Simulation summary

barium cadmium aluminum silicide BaCdAl2Si [Imm2] by HSEsol+SOC => calculated energy band gap 0.00 eV
As1 Na2 P1 S4 [P1] by DFT (LDA) (remark: doubtful: the k-points may have missed a band edge, or a crossing of bands) => calculated energy band gap 1.18 eV
indium gallium zinc oxide [R3m], at 10 GPa by DD-r²SCANH => calculated energy band gap 4.35 eV; vs experiment: InGaZnO4 (R-3m) at ambient pressure: band gap = 3.5 eV (single crystal)
calcium tin oxide Ca2Sn3O8 [C2/m], at 15 GPa by SOGGA11-X => calculated energy band gap 6.88 eV
CdMgO2 [P4/mmm] by DFT-PBEsol => calculated energy band gap 0.31 eV
cadmium platinum oxide Cd2PtO4 [Pbam], at the lattice parameters of Ca2PtO4 by optB86b-vdW => calculated energy band gap 0.35 eV
Ba4AsI5 [C2/m] by DSH => calculated energy band gap 3.26 eV
Ag1 Ga1 S1 Se1 [I2_12_12_1] by CAM-B3LYP => calculated energy band gap 4.43 eV; vs experiment: Ag1 Ga1 S1 Se1 (alloy, I-42d): band gap = 2.33 eV (nanostructure, UV-vis absorption edge extrapolation)
H3 Nb1 Se6 Ta2 [Cm] by TASK => calculated energy band gap 2.15 eV
C1 Ge2 Sn3 [I-4m2], +2% uniaxial strain parallel to [001] by DFT-PBEsol => calculated energy band gap 0.00 eV
As1 Ba1 O6 Sr1 Y1 [F-43m] by hybrid DFT (HSE06) => calculated energy band gap 5.69 eV
indium aluminum arsenide InAl2As3 [Imm2] by AK13 => calculated energy band gap 2.25 eV